Simulation summary

Sr2ZrRuO6 (space group C2/m), -0.8% uniaxial strain along [001] / DFT (PBE) / magnetic moment 0.20 μB/atom
TaTe2, sheet / SevenNet-l3i5 (machine-learned potential) / average in-plane Young's modulus of the sheet 33.21 N/m
MoSiC2 (space group P3m1, trigonal), pressurized to 8 GPa / DFT (PBEsol) / cell volume per atom 11.0 Å^3/atom
alpha-PbO (space group P4/nmm) / r²SCAN+D3(BJ) / computed energy band gap 1.56 eV [experiment: band gap = 1.94 eV (an indirect gap, at 300 K, by optical absorption, on a single crystal)]
SnGe7Se8 (space group Cm) / DFT-LDA / electron band mass 0.22 m_e
epsilon-gallium(II) selenide, ε_[11-20] = +2.4%, uniaxial / HSE06@PBE / computed energy band gap 1.28 eV [experiment: unstrained GaSe (layered bulk, P-6m2): band gap = 2.1 eV (photoluminescence)]
rock-salt BaS (space group Fm-3m), at 1 GPa / hybrid DFT (HSE06) / computed minimum direct band gap 3.314 eV [experiment: BaS (NaCl type, Fm-3m) at ambient pressure: smallest direct gap = 3.94 eV (single crystal, 2 K, direct gap at X point)]
Sr2FeVO6 (space group P4/mmm, tetragonal) / DFT (PBEsol) / D_calc 5.687 g/cm3 / average nearest-neighbour interatomic distance 2.036 angstrom / a 3.806 angstrom / mean distance d_avg of the 12 nearest atoms from the Sr site 2.693 angstrom